First-principles data

- anti-K2NiF4-type Ba4Sb2O: MACE-MPA-0 (machine-learned potential) atomic volume 37 Å^3/atom [measured: volume 33.55 Å³/atom (diffraction)]
- Al2 Ga1 P2 Sb1 (space group P3m1, no. 156): MS2 atomic volume 23 Å^3/atom
- LaYAl2O6 (space group P4/mmm): LAK conduction-band effective mass 0.53 m_0
- BiSbS3, sheet: PBE (remark: doubtful) conduction band minimum below the vacuum level 5.3 eV
- Pt3Cu (space group Pmmm), +2.4% uniaxial strain along [001], other dimensions held: PBE mean NN distance 2.744 Å, minimum distance from Pt to its nearest neighbors 2.729 Å, d_max from Pt to its first coordination shell 2.886 Å
- ThOSe (space group P4/nmm): PBEsol density 9.730 g/cm3, mean NN distance 2.622 Å, lattice parameter a 3.997 Å, c 6.987 Å, mean Se-site bond distance (CN = 13) 3.232 Å [measured: density 9.49 g/cm³ (PbFCl type, X-ray density, X-ray diffraction), a = 4.038, c = 7.03 Å (PbFCl type)]
- O5 Ta1 V1 (space group I4mm, no. 107), at 8 GPa: rev-vdW-DF2 theoretical minimum direct band gap 0.225 eV
- Ge5 Hf1 N8 (space group R-3m, no. 166): mBJ directionally averaged hole effective mass (harmonic mean) 0.584 m_0
- wurtzite AlN (space group P63mc), -2.4% biaxial strain in the (0001) plane, other dimensions held: PBEsol+D3(BJ) lowest zone-centre optic mode frequency (negative when imaginary) 225.0 cm-1
- Ba1 Ca1 Hf2 O6 (space group P4/mmm, no. 123): PBE lowest zone-centre optic mode frequency (negative when imaginary) -125.5 cm-1, mean high-frequency relative permittivity 4.534, long-wavelength refractive index n_∞ averaged over polarisation directions 2.129, birefringence n_∥ − n_⊥ relative to the optic axis 0.000
- Bi1 La1 O3 (space group Pmm2, no. 25): r²SCAN+rVV10 theoretical minimum direct band gap 2.001 eV
- Mo1 S8 W3 (space group Imm2, no. 44), -3% biaxial strain in the (010) plane: PBE+D3(BJ) (remark: doubtful) conduction-band effective mass 0.44 m_0
- Br3 Cs2 I3 Pb2 (space group Cmmm, no. 65), +1.5% biaxial strain in the (010) plane, other dimensions held: SevenNet-0 (machine-learned potential) strain energy per atom 2.963 meV atom⁻¹, ⟨σ_∥⟩ (tension positive) 0.638 GPa
- ScAl2InO6 (space group R3): MACE-MPA-0 (machine-learned potential) (remark: without LO-TO splitting) top zone-centre optical mode 669 cm-1
- N6 Nb5 Ta1 (space group P3m1, no. 156): MACE-MPA-0 (machine-learned potential) G_Hill 42.67 GPa, Hill-averaged Young's modulus 120.3 GPa, C11 272.2 GPa, C12 198.6 GPa, C13 185.3 GPa, C33 319.1 GPa
- Ge1 O6 Sn1 Zn2 (space group R3, no. 146), +1.6% biaxial strain in the (10-10) plane: PBE theoretical minimum direct band gap 1.130 eV
- wurtzite InN (space group P63mc, no. 186): PBE atomic volume 16 Å^3/atom [measured: volume 15.39 Å³/atom (diffraction)]
- As4 Sn3 (space group P-43m, no. 215): PBEsol atomic volume 27 Å^3/atom
- Cs1 I3 Sr1 (space group Pm-3m, no. 221): PBEsol B_0 15 GPa
- Ir1 Ni3 (space group Pmm2, no. 25): LDA near-Fermi-level density of states (DOS, window half-width ≈ 0.2 eV) 1.949 states/eV per atom, Fermi velocity averaged over the Fermi surface 1.606 10⁵ m/s, electron spin polarization in an energy window around E_F -24.67 %, maximum spin magnetic moment on a single atom 0.488 μB
- CuAu-I ordered InGaAs2 (space group P-4m2, no. 115): PBE+D3 (remark: doubtful: it includes the strain energy of another functional's geometry) total-energy difference E − E_Cm -5.95 meV atom⁻¹
- C15 NaPt2 (space group Fd-3m): PET-OMat-S (machine-learned potential) atomic volume 18 Å^3/atom [measured: volume 17.45 Å³/atom (diffraction)]
- w-BN (space group P63mc), +3% uniaxial strain along [11-20], other dimensions held: PBEsol (remark: without LO-TO splitting) top zone-centre optical mode 1099 cm-1 [measured: unstrained BN (hexagonal, P63/mmc): highest zone-centre phonon 1370 cm⁻¹ (Lorentz oscillator parameters from literature infrared data)]
- AlSb (space group F-43m), +2.4% biaxial strain in the (111) plane: PBEsol lowest zone-centre optic mode frequency (negative when imaginary) 296.4 cm-1